DFT results

DSH run on TeO2 (P-42_1m, #113) finished: calculated direct gap E_g,dir = 5.984 eV [expt.: TeO2 (alpha-TeO2 (paratellurite), P41212): smallest direct gap = 3.79 eV (powder, diffuse reflectance spectroscopy)]
PBEsol+SOC run on hexagonal close-packed Ni, under uniaxial strain of +3% in the [0001] direction, other dimensions fixed finished: total magnetic moment per atom = 0.62 μB per atom [expt.: unstrained Ni (Fm-3m): saturation moment per atom = 0.6 μB (bulk value)]
GGA-PBEsol run on Mn4LaCaGe4 (P4/mmm, #123) finished: K_0 = 101 GPa
PET-OMAD-S (machine-learned potential) run on ordered Sn2.5Ge1.5C (R3m, #160) finished: V/N = 23.0 Å³ per atom
LDA run on ordered Ga1.5Al0.5NAs (P3m1, #156) finished: density of states within about 0.2 eV of the Fermi energy = 0.070 states/eV per atom
r²SCAN run on Ni3Te4 (R-3m, #166), pressure: 15 GPa finished: V/N = 17.8 Å³ per atom
vdW-DF3-opt2 run on TaMoTiC3 (P3m1, #156) finished: density of states within about 0.2 eV of the Fermi energy = 0.401 states/eV per atom
GGA-PBEsol run on CoOF (P4_12_12, #92), ↑↓↑↓ spin order finished: nearest-neighbor distance averaged over all atoms = 1.836 Å
LDA run on Ge2H12Al2N2 (P2_1/c, #14) (remark: doubtful: it includes the strain energy of another functional's geometry) finished: enthalpy of formation = -0.27 eV/atom
r²SCAN run on CrMnTiO6 (P312, #149) (remark: not the ground state; doubtful: the cell's symmetry or starting geometry may have kept it from a lower structure) finished: nearest-neighbor distance averaged over all atoms = 1.899 Å, minimum first-shell distance around Ti = 1.980 Å, distance from Ti to its farthest first-shell neighbor = 1.980 Å
r2SCAN+D3(BJ) run on AgC4N3 (Ima2, #46), biaxially strained by +1.6% in the (010) plane, cell otherwise fixed (remark: doubtful) finished: m_e* = 3.73 m_0
GGA-PBEsol run on Cr3Rh4 (I4/mmm), +1.5% biaxial strain in the (001) plane finished: density of states within about 0.2 eV of the Fermi energy = 1.051 states/eV per atom, avg. in-plane stress (+ = tension) = 6.005 GPa
GGA-PBEsol run on K2MgPbI6 (Fm-3m) finished: m_e* = 0.25 m_0
LDA run on AlBaO3 (Pm-3m, #221), lattice parameters set to BaInO3 values finished: calculated band gap = 0.00 eV
HSE12 run on AcLi2NaP2 (P-3m1, #164), +1.6% [0001] uniaxial strain finished: strong-absorption onset (α = 10 μm⁻¹) = 2.269 eV, 589 nm reflectivity = 31.02 %, refractive index at 589 nm = 3.508, optical extinction coefficient at a wavelength of 589 nm = 0.145, refractive index at 193 nm = 2.137, optical extinction coefficient at a wavelength of 193 nm = 2.644
r²SCAN run on ordered In0.8Ga0.2As0.2Sb0.8 (Imm2, #44) finished: enthalpy of formation = -0.25 eV/atom
r²SCAN run on CS2 (Cmce, #64), pressure: 0.5 GPa finished: calculated band gap = 3.09 eV
r²SCAN run on In3AsS3 (Cm, #8) finished: calculated direct gap E_g,dir = 0.806 eV
LDA run on ZrPt4Se8Te2 (P3m1) (remark: doubtful: it includes the strain energy of another functional's geometry) finished: enthalpy of formation = -0.49 eV/atom
SevenNet-l3i5 (machine-learned potential) run on CsY2H7 (Cmmm) finished: enthalpy of formation = -0.31 eV/atom
BLYP run on Ti5Pt4Al (P4/mmm) finished: density of states within about 0.2 eV of the Fermi energy = 1.180 states/eV per atom
GGA-PBEsol run on Co2P (Fm-3m, #225) finished: density = 7.474 g/cc, nearest-neighbor distance averaged over all atoms = 2.206 Å, a = 5.095 Å, average P-site bond length (6 nearest neighbors) = 2.206 Å [expt.: Co2P (Pnma): density = 7.55 g/cm³ (theoretical density)]
CHGNet 0.3.0 (machine-learned potential) run on CoLiF4 (Cmmm, #65) (remark: not the ground state) finished: K_0 = 32 GPa
GGA-PBEsol run on Y3ScAl4 (Im-3m) finished: calculated band gap = 0.00 eV